According to r²SCAN, Mn2B (space group Cmcm) has a largest atom-resolved magnetic moment of 3.09 Bohr magnetons, a μ_0M_s of 0.00 T, a magnitude of the spin polarisation P at the Fermi energy of 0.00 % and an energy of the lowest non-ferromagnetic order relative to the ferromagnetic state of -193 meV per magnetic atom.
At the r²SCAN level, a (100)-oriented YRhGeO5 surface (space group Pbam) shows a surface formation energy of 1.7 J/m^2.
At the r²SCAN level, Hf3InB4 (space group P-6m2) shows a ΔEf of -0.9 eV/atom.
According to r²SCAN, AgAu2Sc2InO6 (space group C2/m) has a compression modulus of 139 GPa.
According to HSE06, HgPdF6 (space group R-3) has a calculated minimum direct band gap of 3.70 eV.
At the r²SCAN level, Ti4MoB2HTe (space group P4/mbm) shows a ΔEf of -0.6 eV/atom.
According to r2SCAN+U, TlNi15AlSi7O32 (space group Cm) has a ΔEf of -2.0 eV/atom.
According to r²SCAN, Dy3Os (space group Pnma) has a volume per atom of 26 A^3/atom.
According to r²SCAN, Cs3VO4 (space group Pnma) has a modulus of rigidity of 12 GPa and a Young's modulus of 32 GPa.
According to r²SCAN, TaZnGa2 (space group I-4m2) has a compression modulus of 141 GPa.
According to r2SCAN+U+rVV10, the (0001) surface of Ni4Re2O11 (space group P321) has a semilocal IP of 6.72 eV and an electron affinity χ from a semilocal functional of 4.98 eV.
According to r2SCAN+rVV10, Ba3GeTe (space group Pnma) has a volume per atom of 45 A^3/atom.
At the r2SCAN+rVV10 level, Ge3Se4 (space group C2/m) shows a magnetization M of 0.0 μB/atom.
According to r2SCAN+DMFT at 600 K, paramagnetic, with an assumed rate for phonons, Ni8Ti7TaO24 (space group R3) (double counting: following, kelvin: 600) (remark: with mostly assumed scattering) has an electrical resistivity ρ of the paramagnetic phase at 600 K from DMFT of 1980 μΩ·cm and a thermopower S (DMFT, PM phase, 600 K) of -164 uV/K.
According to r²SCAN, Lu6WO12 (space group R-3) has a mass density of 9.67 g cm⁻³, a formation energy with respect to competing phases of -9 meV per atom and an E_coh per atom of 7.13 eV/atom.
At the r²SCAN level, Ag8Cu8Al15TcS32 (space group P-4) shows a compression modulus of 81 GPa.
According to r2SCAN+rVV10, orthorhombic LiInS2 has a compression modulus of 42 GPa.
At the r²SCAN level, a (131)-oriented TaCoB3 surface (space group Cmcm) (spin-unpolarized) shows a workfunction of 4.7 eV.
At the an optimally tuned hybrid with spin-orbit coupling level, ThTi2O6 (space group P-31m) shows a calculated E_gap of 5.2 eV.
At the r²SCAN level, M-SmTaO4 (remark: 4f moments left out) shows a magnetization M of 0.0 μB/atom.
At the r2SCAN+rVV10 level, SrSn2Se5 (space group Cmcm) shows a compression modulus of 46 GPa.
According to r²SCAN, a (011)-oriented BaP10 surface (space group Cmc2_1) (remark: may be polar) has a surface formation energy of 0.4 J/m^2.
At the HSE06 level, Cu2Nb8O21 (space group C2/m) shows a calculated E_gap of 2.1 eV. In experiments on it, the band gap is 1.65 eV (powder, UV-vis diffuse reflectance).
According to r2SCAN+rVV10, a (100)-oriented Na3TaSe4 surface (space group P-42_1c) has a surface formation energy of 0.3 J/m^2.